| Crystal | Symmetry | Case | Theory | Volume [A^3/atom] | expt. |
|---|---|---|---|---|---|
| Ni2Si3 | P63/mmc | - | r2SCAN | 12.8 | - |
| CaNiSi2 | Cmcm | - | r2SCAN+rVV10 | 16.5 | - |
| HeTi8O16 | Cm | - | r2SCAN | 11.2 | - |
| KSnP | R3m | - | HSE06+D3 | 28.0 | - |
| CuTa3S6 | Cmc21 | - | r2SCAN | 19.0 | - |
| Sr2SnSe4 | Ama2 | - | r2SCAN+rVV10 | 30.2 | - |
| BiScS3 | R-3 | - | HSE06+D3 | 23.1 | - |
| ordered Ge0.5Si0.5 | P-6m2 | - | r2SCAN+rVV10 | 21.2 | - |
| K3Bi7O9Se3 | P63 | - | r2SCAN | 27.1 | - |
| Ag2GaTe3 | Imm2 | - | r2SCAN | 30.7 | - |
| CdPtO3 | Pnma | - | r2SCAN | 11.5 | - |
| Pd3Al4 | Cmmm | - | r2SCAN | 15.3 | - |
| monocalcium gallate (CaGa2O4) | Pna21 | - | r2SCAN | 13.0 | volume 12.69 Å³/atom (diffraction) |
| beta-indium(II) selenide | P63/mmc | - | r2SCAN+rVV10 | 29.4 | - |
| Mg4W3TeO16 | P2 | - | HSE06 | 10.9 | - |
| Mg2HfO4 | P4122 | - | r2SCAN+rVV10 | 11.6 | - |
| Ag4ScSn3Te8 | R-3m | - | r2SCAN | 28.9 | - |
| Zn3In2F8 | C2/m | - | r2SCAN+rVV10 | 16.5 | - |
| Be2Si | Fm-3m | no spin | r2SCAN+rVV10 | 12.3 | - |
| NaDyO2 | Fd-3m | - | r2SCAN+rVV10 | 13.6 | - |
| HgCd3Nb4O14 | C2 | - | r2SCAN | 12.9 | - |
| Sr2IrVO6 | I4/m | - | r2SCAN+U | 11.7 | - |
| CaCu2SiSe4 | I-42m | - | r2SCAN+rVV10 | 22.6 | - |
| Ta3O7I | Cmcm | - | r2SCAN | 16.0 | - |
| NaTiSiSb | P4/nmm | - | r2SCAN+rVV10 | 21.7 | - |
| lutetium orthoarsenate (LuAsO4) | I41/a | - | r2SCAN | 11.2 | LuAsO4 (I41/amd): volume 12.53 Å³/atom (diffraction) |
| TiO(NO3)2 | Imm2 | - | r2SCAN+U+rVV10 | 14.4 | - |
| Li2Mg11Cd4Ge2Te18 | C222 | - | r2SCAN | 33.7 | - |
| Ti8N9 | I4/mmm | - | r2SCAN | 9.8 | - |
| CuAl2-type Zr2Ni | - | - | r2SCAN | 18.3 | volume 18.32 Å³/atom (diffraction) |
| Co2NbAl | I4/mmm | - | r2SCAN | 13.1 | - |
| RuOs3P8 | P2/m | - | r2SCAN | 14.7 | - |